With DFT (r2SCAN), we obtain for CaAl2Ge2 in P-3m1, trigonal a calculated band gap of 0.00 eV.

With r²SCANh, we obtain for AgGaTeS in Cc, monoclinic a calculated band gap of 1.66 eV.

With hybrid DFT (HSE06), we obtain for Sr2RhO3 in Immm, orthorhombic a calculated band gap of 1.37 eV.

With hybrid DFT (HSE06), we obtain for ScCrTeO6 in P-31c a calculated band gap of 4.09 eV.

Calculations on SnS2 in Fdd2 with DFT (r2SCAN) yield a calculated band gap of 2.47 eV. When SnS2 (hexagonal, P-3m1) is measured, the band gap is 2.3 eV.

Calculations on Ca2SnO4 in Pbam with DD-r²SCANH with spin-orbit coupling yield a calculated band gap of 5.78 eV. When it is measured, the band gap is 5.05 eV.

With hybrid DFT (HSE06), we obtain for RbZnAuS2 in Cmme, orthorhombic a calculated band gap of 2.74 eV.

Calculations on CeRhAl4Si2 in P4/mmm with DFT (r2SCAN) yield a calculated band gap of 0.00 eV. In experiments on it, the band gap is 0 eV (a metal, no gap).

Calculations on Li3Zn in Fm-3m, cubic with r²SCAN+rVV10 yield a calculated band gap of 0.00 eV.

With vdW-DF-cx, we obtain for Ge2Te3 in C2, monoclinic a calculated band gap of 0.44 eV.

With r²SCAN+rVV10, we obtain for Th3In in Pm-3m, cubic a calculated band gap of 0.00 eV.

With HSE06 with spin-orbit coupling, we obtain for K2PtCl6-type K2SiH6 a calculated band gap of 3.13 eV.

With r²SCAN+rVV10, we obtain for Mg2Cd2TeSe3 in C2, monoclinic a calculated band gap of 1.95 eV.

Calculations on CaSiF6 in Fm-3m, cubic with hybrid DFT (HSE06) yield a calculated band gap of 9.72 eV.

Calculations on C15b ZrNi5 with DFT (r2SCAN) yield a calculated band gap of 0.00 eV. As measured, it has a band gap of 0 eV (AuBe5 type, a metal, no gap).

With DD-r²SCANH with spin-orbit coupling, we obtain for BaLa2ZnO5 in I4/mcm, tetragonal a calculated band gap of 5.47 eV. Experiment gives it an optical gap of 4.7 eV (roughly, from a Tauc plot for an indirect gap, at an unstated temperature, by diffuse reflectance, on a powder).

Calculations on ScO2 in C2/m with DD-RSH-CAM yield a calculated band gap of 6.72 eV.

Calculations on Zr4Zn2O in Fd-3m, cubic with DFT (r2SCAN) yield a calculated band gap of 0.00 eV.

Calculations on Bi2WO6 in C2/m, monoclinic with hybrid DFT (HSE06) yield a calculated band gap of 3.32 eV.

Calculations on Ba3(BO3)As in P6_3/mmc, hexagonal with hybrid DFT (HSE06) yield a calculated band gap of 2.29 eV.

With DD-r²SCANH with spin-orbit coupling, we obtain for BaZr(BO3)2 in R-3c a calculated band gap of 7.76 eV.

Calculations on ZnAl2GeN4 in I-42m, tetragonal with DD-r²SCANH with spin-orbit coupling yield a calculated band gap of 4.93 eV.

Calculations on CuMg2AlSe4 in Pmn2_1, orthorhombic with hybrid DFT (HSE06) yield a calculated band gap of 2.83 eV.

Calculations on WS2 in R3m with HSE06+D3 yield a calculated band gap of 1.32 eV. In the lab, it shows an optical gap of 2.07 eV (3R).